formula & symmetry & method & remark & result & experiment \\
\hline
Ba$_{3}$Fe$_{2}$O$_{6}$ & I4/mmm & r2SCANh & - & calculated least direct gap 2.96 eV; density 6.04 g/cm³; energy above competing phases -18 meV/atom & - \\
orthorhombic KClO$_{4}$ & - & DFT-HSE06 & - & calculated least direct gap 8.04 eV & band gap 6.0 eV (approximate value) \\
KPF$_{6}$ & R-3 & DFT-HSE06 & - & calculated least direct gap 10.07 eV & - \\
zinc-blende InP & F-43m & DFT-HSE06 & - & calculated least direct gap 1.36 eV; density 4.70 g/cm³ & band gap 1.42 eV (zincblende, direct), density 4.79 g/cm³ (300 K) \\
Sr$_{2}$Sb$_{2}$O$_{7}$ weberite & - & DFT-HSE06 & - & calculated least direct gap 3.67 eV & - \\
NaLaNb$_{2}$O$_{7}$ & I-4m2 & DFT-HSE06 & - & calculated least direct gap 3.33 eV & - \\
PbAl$_{2}$O(BO$_{3}$)$_{2}$ & R32 & DFT-HSE06 & - & calculated least direct gap 6.12 eV & - \\
NiAsO$_{3}$ & P-31m & DFT-HSE06 & - & calculated least direct gap 4.07 eV; density 4.81 g/cm³; energy above competing phases 78 meV/atom & - \\
CaYBiSe$_{4}$ & P2/m & DFT-HSE06 & - & calculated least direct gap 2.01 eV & - \\
Ba$_{5}$As$_{2}$O$_{2}$ & Ima2 & DFT-HSE06 & - & calculated least direct gap 1.83 eV & - \\
V2O5 & Pmmn & DFT-HSE06 & - & calculated least direct gap 4.07 eV; density 3.12 g/cm³; energy above competing phases -34 meV/atom & smallest direct gap 2.3 eV (powder, diffuse reflectance), density 3.357 g/cm³ (rhombic, 291 K) \\
SmHfF7 & P21 & DFT-HSE06 & 4f levels left out & calculated least direct gap 9.30 eV & - \\
As$_{2}$Te$_{2}$S & C2/m & rev-vdW-DF2 & - & calculated least direct gap 0.66 eV & - \\
Y$_{2}$MnFeO$_{6}$ & P2$_{1}$/c & DFT-HSE06 & - & calculated least direct gap 2.25 eV & - \\
ZnMoN2 & P63mc & DFT-HSE06 & - & calculated least direct gap 2.04 eV & - \\
Mn2Fe3Cr(PO4)6 & P1 & DFT-HSE06 & - & calculated least direct gap 2.20 eV; density 3.52 g/cm³; energy above competing phases 63 meV/atom & - \\